Q: What does PBEsol + SOC give for hexagonal Sc8Te (P-62m)?
A: The plasma frequency is 2.3 eV, the RMS Fermi speed is 0.21 ×10⁶ m/s, the N_↑(E_F) + N_↓(E_F) is 1.10 per eV per atom, the electron-phonon coupling strength is 0.34, the λ_tr is 0.47 and the phonon energy ħω where cumulative λ_tr(ω) reaches λ_tr/2 is 15 meV.

Task: estimate the r²SCAN result for orthorhombic MgNiGa2 (Cmcm).
Answer: plasma frequency 6.0 eV, RMS Fermi speed 0.80 ×10⁶ m/s, Allen–Dynes logarithmically averaged phonon energy 16 meV, coupling-weighted RMS phonon energy 19 meV, λ⟨ω²⟩ 120 meV² and phonon energy at which the cumulative electron-phonon coupling λ(ω) reaches half its total 17 meV

Q: What does r²SCAN give for CaAg2 (Imma)?
A: The plasma frequency is 5.3 eV, the RMS Fermi speed is 0.84 ×10⁶ m/s, the N_↑(E_F) + N_↓(E_F) is 0.34 per eV per atom, the electron-phonon coupling strength is 0.19, the λ_tr is 0.18 and the phonon energy ħω where cumulative λ_tr(ω) reaches λ_tr/2 is 9.7 meV.

Q: What does PBEsol + SOC give for tetragonal Sc5Bi4Te (I4/m)?
A: The plasma frequency is 3.1 eV, the RMS Fermi speed is 0.53 ×10⁶ m/s, the N_↑(E_F) + N_↓(E_F) is 0.34 per eV per atom, the electron-phonon coupling strength is 0.19, the λ_tr is 0.23 and the phonon energy ħω where cumulative λ_tr(ω) reaches λ_tr/2 is 21 meV.

Task: estimate the r²SCAN result for DyMgSn (I4/mmm).
Answer: plasma frequency 3.2 eV, RMS Fermi speed 0.53 ×10⁶ m/s, N_↑(E_F) + N_↓(E_F) 0.35 per eV per atom, electron-phonon coupling strength 0.21, λ_tr 0.22 and phonon energy ħω where cumulative λ_tr(ω) reaches λ_tr/2 15 meV

Q: What does r²SCAN give for orthorhombic Ba3GaGe3 (Imm2)?
A: The plasma frequency is 2.5 eV, the RMS Fermi speed is 0.45 ×10⁶ m/s, the Allen–Dynes logarithmically averaged phonon energy is 7.9 meV, the coupling-weighted RMS phonon energy is 10 meV, the λ⟨ω²⟩ is 70 meV² and the phonon energy at which the cumulative electron-phonon coupling λ(ω) reaches half its total is 8.1 meV.

Q: What does r²SCAN give for Pd5ZnSe (P4/mmm)?
A: The plasma frequency is 3.0 eV, the RMS Fermi speed is 0.48 ×10⁶ m/s, the Allen–Dynes logarithmically averaged phonon energy is 10 meV, the coupling-weighted RMS phonon energy is 13 meV, the λ⟨ω²⟩ is 34 meV² and the phonon energy at which the cumulative electron-phonon coupling λ(ω) reaches half its total is 9.4 meV.

Q: What does r²SCAN give for Pd5ZnP (P4/mmm)?
A: The plasma frequency is 4.7 eV, the RMS Fermi speed is 0.66 ×10⁶ m/s, the Allen–Dynes logarithmically averaged phonon energy is 13 meV, the coupling-weighted RMS phonon energy is 18 meV, the λ⟨ω²⟩ is 76 meV² and the phonon energy at which the cumulative electron-phonon coupling λ(ω) reaches half its total is 13 meV.

Task: estimate the PBEsol + SOC result for Zr5CSb3 (P63/mcm).
Answer: plasma frequency 2.2 eV, RMS Fermi speed 0.22 ×10⁶ m/s, Allen–Dynes logarithmically averaged phonon energy 19 meV, coupling-weighted RMS phonon energy 26 meV, λ⟨ω²⟩ 420 meV² and phonon energy at which the cumulative electron-phonon coupling λ(ω) reaches half its total 16 meV

Q: What does PBEsol + SOC give for HfZr3N (Pm-3m)?
A: The plasma frequency is 4.4 eV, the RMS Fermi speed is 0.40 ×10⁶ m/s, the N_↑(E_F) + N_↓(E_F) is 0.85 per eV per atom, the electron-phonon coupling strength is 0.49, the λ_tr is 0.48 and the phonon energy ħω where cumulative λ_tr(ω) reaches λ_tr/2 is 16 meV.

Q: What does r²SCAN give for tetragonal Ca2SnGe2 (P4/mbm)?
A: The plasma frequency is 4.1 eV, the RMS Fermi speed is 0.65 ×10⁶ m/s, the N_↑(E_F) + N_↓(E_F) is 0.38 per eV per atom, the electron-phonon coupling strength is 0.56, the λ_tr is 0.58 and the phonon energy ħω where cumulative λ_tr(ω) reaches λ_tr/2 is 12 meV.

Task: estimate the r²SCAN result for tetragonal La2IrIn8 (P4/mmm).
Answer: plasma frequency 4.5 eV, RMS Fermi speed 0.73 ×10⁶ m/s, N_↑(E_F) + N_↓(E_F) 0.38 per eV per atom, electron-phonon coupling strength 0.39, λ_tr 0.40 and phonon energy ħω where cumulative λ_tr(ω) reaches λ_tr/2 9.7 meV

Task: estimate the r²SCAN result for 1T-rhodium ditelluride (P-3m1).
Answer: plasma frequency 5.0 eV, RMS Fermi speed 0.64 ×10⁶ m/s, Allen–Dynes logarithmically averaged phonon energy 8.5 meV, coupling-weighted RMS phonon energy 12 meV, λ⟨ω²⟩ 130 meV² and phonon energy at which the cumulative electron-phonon coupling λ(ω) reaches half its total 8.1 meV

Task: estimate the r²SCAN result for hexagonal Y2VRu3 (P6_3/mmc).
Answer: plasma frequency 2.7 eV, RMS Fermi speed 0.29 ×10⁶ m/s, N_↑(E_F) + N_↓(E_F) 0.58 per eV per atom, electron-phonon coupling strength 0.85, λ_tr 0.69 and phonon energy ħω where cumulative λ_tr(ω) reaches λ_tr/2 13 meV

Task: estimate the PBEsol + SOC result for hexagonal Zr2SbP (P6_3/mmc).
Answer: plasma frequency 2.3 eV, RMS Fermi speed 0.41 ×10⁶ m/s, N_↑(E_F) + N_↓(E_F) 0.26 per eV per atom, electron-phonon coupling strength 0.13, λ_tr 0.15 and phonon energy ħω where cumulative λ_tr(ω) reaches λ_tr/2 22 meV

Task: estimate the PBEsol + SOC result for tetragonal BaIrGe3 (I4mm).
Answer: plasma frequency 3.8 eV, RMS Fermi speed 0.57 ×10⁶ m/s, Allen–Dynes logarithmically averaged phonon energy 14 meV, coupling-weighted RMS phonon energy 16 meV, λ⟨ω²⟩ 94 meV² and phonon energy at which the cumulative electron-phonon coupling λ(ω) reaches half its total 14 meV

Task: estimate the GGA-PBEsol result for NaCl-type gadolinium arsenide.
Answer: plasma frequency per spin channel 1.3 eV, density of states at the Fermi level per spin 0.063 per eV per atom, EPC constant λ (each spin) 0.09 and λ_tr (each spin) 0.10

Q: What does r²SCAN give for orthorhombic Y2RuIrIn (Imm2)?
A: The plasma frequency along the a axis is 3.4 eV, the b-axis plasma energy is 3.2 eV and the ω_p (E ∥ c) is 3.4 eV.

Task: estimate the r²SCAN result for orthorhombic AgSe2 (Pnnm).
Answer: plasma frequency 4.6 eV, RMS Fermi speed 0.65 ×10⁶ m/s, N_↑(E_F) + N_↓(E_F) 0.45 per eV per atom, electron-phonon coupling strength 0.55, λ_tr 0.62 and phonon energy ħω where cumulative λ_tr(ω) reaches λ_tr/2 8.3 meV

Q: What does GGA-PBEsol give for tetragonal Ni3Pt (I4/mmm)?
A: The ħω_p (majority spin) is 4.4 eV, the density of states at the Fermi energy in the majority spin channel is 0.22 per eV per atom, the λ_ep for majority-spin carriers is 0.083, the transport e-ph coupling strength of majority-spin electrons is 0.083, the ħω_p (minority spin) is 3.9 eV and the N(E_F) for minority spin is 1.18 per eV per atom.

Q: What does r²SCAN give for trigonal La2Pd6Zn (P-3m1)?
A: The plasma frequency is 3.8 eV, the RMS Fermi speed is 0.64 ×10⁶ m/s, the N_↑(E_F) + N_↓(E_F) is 0.26 per eV per atom, the electron-phonon coupling strength is 0.16, the λ_tr is 0.16 and the phonon energy ħω where cumulative λ_tr(ω) reaches λ_tr/2 is 11 meV.

Q: What does r²SCAN give for tetragonal YCoGa5 (P4/mmm)?
A: The plasma frequency is 4.8 eV, the RMS Fermi speed is 0.75 ×10⁶ m/s, the N_↑(E_F) + N_↓(E_F) is 0.26 per eV per atom, the electron-phonon coupling strength is 0.29, the λ_tr is 0.29 and the phonon energy ħω where cumulative λ_tr(ω) reaches λ_tr/2 is 16 meV.

Q: What does r²SCAN give for Ti3AlC4 (Pm-3m)?
A: The plasma frequency is 4.7 eV, the RMS Fermi speed is 0.51 ×10⁶ m/s, the N_↑(E_F) + N_↓(E_F) is 0.34 per eV per atom, the electron-phonon coupling strength is 0.42, the λ_tr is 0.42 and the phonon energy ħω where cumulative λ_tr(ω) reaches λ_tr/2 is 39 meV.

Task: estimate the r²SCAN result for PdGa5 (I4/mcm).
Answer: plasma frequency 5.1 eV, RMS Fermi speed 0.93 ×10⁶ m/s, N_↑(E_F) + N_↓(E_F) 0.20 per eV per atom, electron-phonon coupling strength 0.50, λ_tr 0.49 and phonon energy ħω where cumulative λ_tr(ω) reaches λ_tr/2 10 meV
When it is measured, the electron–phonon coupling constant is 0.49 (single crystal, by McMillan's formula, inverted McMillan formula).